Simulation summary

[optB88-vdW] Au2ZnSnTe4 (space group I-42m, tetragonal), point defect In_{Sn}, 1 in 4: density of states within about 0.4 eV of the Fermi level = 0.270 states/eV per atom
[LDA] tantalum(III) nitride, slab cut parallel to the (11-20) plane, about 7 Å thick: density of states within about 0.2 eV of the Fermi level = 0.546 states/eV per atom
[LDA] Zn5SSe2Te2 (space group R3m), (11-20) surface, 4.1 Å film: ionization potential = 5.83 eV
[PBEsol] Cu2O (space group Pn-3m), (111) surface, 9.8 Å film: electron affinity = 4.35 eV [measured: Cu2O (cuprite, Pn-3m): electron affinity = 3.2 eV]